Computed values

At the PBE0 level, CuAu-ordered GaAlAs2 (P-4m2) shows a calculated band gap of 2.23 eV.
According to GGA-PBE, TiGeO$_4$ (Cmmm, no. 65) ((100) biaxial strain, ε$_∥$ = +2%, ε$_⊥$ = 0) has a calculated band gap of 1.07 eV.
At the HSE06@PBE level, Li$_{16}$Nb$_2$N$_8$O (R$\bar{3}$, no. 148) (+1.5% equibiaxial strain in (11$\bar{2}$0)) shows a calculated band gap of 4.54 eV.
At the HSEsol level, Ga$_4$Al$_3$As$_7$ (R3m, no. 160) shows a calculated band gap of 1.65 eV.
At the GGA-PBE level, Zr3Si5C8 (P-4) shows a calculated band gap of 0.38 eV.
At the GGA-PBE level, RuRh (R$\bar{3}$m, no. 166) (-1.5% equibiaxial strain in (11$\bar{2}$0)) shows a calculated band gap of 0.00 eV.
At the LAK level, Sr$_3$Zr$_2$O$_7$ (I4/mmm, no. 139) shows a calculated band gap of 3.87 eV.
At the GGA-PBE level, NaScO2 (R-3m) (on the lattice of NaLuO2) shows a calculated band gap of 3.93 eV.
At the DFT-LDA level, SiO$_2$ (silica) (C2, no. 5) shows a calculated band gap of 7.27 eV. Measurements on SiO2 (phase not stated) find a band gap of 9.0 eV (300 K).
At the PBE+D3 level, Ge$_5$SiN$_8$ (Pm, no. 6) (shear strain of +3.6% between the [010] and [001] directions) shows a calculated band gap of 2.29 eV.
At the GGA-PBEsol level, cubic calcium titanate (Pm$\bar{3}$m, no. 221) shows a calculated band gap of 1.89 eV. Experiment gives CaTiO3 (Pnma) a band gap of 3.2 eV (powder, 295 K, UV-vis absorption).
According to optB88-vdW, a nanosheet of HfSnS$_4$ has a calculated band gap of 0.30 eV.
At the r²SCAN+rVV10 level, 1T-HfS2 (P-3m1) shows a calculated band gap of 1.35 eV. When it is measured, the band gap is 2.02 eV (300 K, transmittance and thermoreflectance).
At the GGA-PBE level, Cd4SSeTe2 (Pm) (+1% uniaxial strain along [010]) (remark: doubtful: the gap is so narrow that the bands may be crossed or inverted) shows a calculated band gap of 0.12 eV.
At the GGA-PBE level, ZrTiNbN$_3$ (Imm2, no. 44) (uniaxial strain ∥ [100]: -2.25%, transverse dimensions constant) shows a calculated band gap of 0.00 eV.
According to GGA-PBE, SnSi$_7$ (P3m1, no. 156) has a calculated band gap of 0.00 eV.